First-principles data

Formula & Symmetry & Case & measured & Functional & Remark & Result \\
\hline
Ag3As & P63/mmc & - & - & PBE & - & computed band gap 0.00 eV \\
Tl₃AsSe₂S (0 1 0) & No. 8 & 4.8-Å-thick slab & - & PBEsol & - & surface energy 0.25 J/m² \\
AlGaInAs₃ (112̄0) & No. 156 & 6.2-Å-thick slab & - & HSE06@PBE & - & electron affinity 4.58 eV \\
Al₂InP₃ & No. 119 & - & - & PBEsol & - & volume 22.0 Å³ per atom \\
Sn₂MgO₅ (0 0 1) & No. 63 & 15.3-Å-thick slab & - & MACE-MPA-0 (machine-learned potential) & - & surface energy 1.55 J/m² \\
HfZrC2 & R-3m & neutral Zr vacancy, 28-atom cell & - & r²SCAN & - & density of states within about 0.4 eV of the Fermi level 0.290 states/eV per atom \\
marcasite-type NiSb₂ (0 0 1) & - & 9.7-Å-thick slab & - & PBE & - & mean distance to the nearest neighbour 2.491 Å; distance between the film's outermost nuclei 7.652 Å; shortest distance between two atoms 2.447 Å \\
W (1 1 0) & - & 8.9-Å-thick slab & W (bcc, Im-3m): mean surface energy = 2.8 J/m² & PBE & - & surface energy 3.34 J/m² \\
Ni₂Fe₃ (1 0 0) & No. 12 & 17.0-Å-thick slab & - & PBEsol & - & surface energy 2.47 J/m² \\
VMoCoNi3 & C2 & - & - & PBE & - & volume 11.9 Å³ per atom \\
Nb₂TaHfN₄ & No. 25 & neutral Hf monovacancy (V_Hf), supercell size: 32 atoms, reference: pure elements & - & PET-OMat-S (machine-learned potential) & - & formation energy 2.51 eV \\
Co2NiGe & Fm-3m & - & - & PET-OMat-S (machine-learned potential) & - & lowest optical phonon at the zone centre (negative if imaginary) 181.0 cm⁻¹ \\
MnP-type ZrTe & Pnma & - & - & rVV10 & - & density of states within about 0.2 eV of the Fermi level 0.426 states/eV per atom \\
Zr2CrB2 & P4/mbm & Hf substituting for Zr, 1 in 12 & - & PBE & not the ground state & lattice constant a 6.203 Å; lattice constant c 3.405 Å; mean distance from the doped site to its 10 nearest neighbours 2.636 Å; change in volume per atom -0.275 % \\
alpha-Ga2O3 & R-3c & - & Ga2O3 (C2/m): volume = 10.44 Å³/atom (273 K, diffraction) & SevenNet-l3i5+D3(BJ) (machine-learned potential) & - & volume 9.9 Å³ per atom \\
SnSi₂Ge₃ (112̄0) & No. 156 & 6.1 Å thick hydrogen-passivated film & - & PBEsol & - & distance between the film's outermost nuclei other than H 4.323 Å; shortest distance between two atoms other than H 2.392 Å \\